Computed values

[r2SCAN+D3] Ir₂La (space group Fd3̄m): V/N = 18.8 Å³ per atom [experimental value: volume = 18.92 Å³/atom (diffraction)]
[revPBE+D3] cubic KO₃Ta: V/N = 12.9 Å³ per atom [experimental value: volume = 12.69 Å³/atom (298 K, diffraction)]